Computed values

w-InN, +4.5% equibiaxial strain in (0001) by DFT-PBEsol => a-axis lattice constant 3.690 Å, length of lattice vector c 5.483 Å, ρ_calc 6.617 g/cm3, average nearest-neighbor distance ⟨d_NN⟩ 2.179 Å, shortest In–neighbor distance in the first coordination shell 2.179 Å, maximum first-shell In–neighbour separation r_max 2.203 Å [measured: unstrained InN (hexagonal, P63mc): density 6.88 g/cm³ (298 K); unstrained InN (wurtzite, P63mc): a = 3.545, c = 5.703 Å (298 K)]
HfZrCO (P4/mmm), on the lattice of HfZrCN by DFT-r2SCAN => density of states within about 0.2 eV of the Fermi energy 0.348 states/eV per atom, mean magnitude of the group velocity on the Fermi surface 7.750 10⁵ m/s
KLiTe (P4/nmm), at 1 GPa by PET-OMat-S (machine-learned potential) => atomic volume 29.0 Å³ per atom [measured: KLiTe (P4/nmm) at ambient pressure: volume 30.12 Å³/atom (diffraction)]
tetragonal Pt2CuAl (P4/mmm) by PET-OMAD-S (machine-learned potential) => atomic volume 13.6 Å³ per atom
rhombohedral In2NP (R3m) by DFT-r2SCAN (remark: doubtful: it includes the strain energy of another functional's geometry) => heat of formation -0.05 eV atom⁻¹
cubic AuIn2 (Fm-3m), -1% equibiaxial strain in (001) by PBEsol+D3(BJ) (remark: doubtful) => strain energy E_s 1.387 meV atom⁻¹
zinc-blende ZnS (F-43m), +1.5% axial strain in the [001] direction by DFT-PBEsol => CBM effective mass 0.17 mₑ [measured: unstrained ZnS (cubic, F-43m): electron mass 0.34 m_e]
alpha-GeTe, +2% (0001) biaxial strain, out-of-plane dimension fixed by rSCAN => strain energy E_s 7.454 meV atom⁻¹, average of the two in-plane principal stresses (tension taken as positive) 2.048 GPa
fcc Li by PET-OMAD-S (machine-learned potential) => VRH shear modulus G 6.43 GPa, aggregate Young's modulus Y (VRH) 16.62 GPa, elastic stiffness coefficient c11 17.19 GPa, elastic stiffness coefficient c12 11.55 GPa, elastic stiffness coefficient c44 11.04 GPa, Poisson's ratio (Voigt–Reuss–Hill average) 0.294 [measured: Li (bcc, Im-3m): Young's modulus 11.5 GPa, Poisson's ratio 0.36; Li (phase not stated): shear modulus 4.24 GPa (83 K)]
rock-salt BaSe by MS2 => atomic volume 36.3 Å³ per atom [measured: volume 35.94 Å³/atom (diffraction)]
tetragonal CdHgS2 (P-4m2) by DFT-PBEsol => incompressibility 61 GPa
Cu2O (Pn-3m), at 8 GPa by TPSS => atomic volume 12.4 Å³ per atom [measured: Cu2O (Pn-3m) at ambient pressure: volume 12.97 Å³/atom (diffraction)]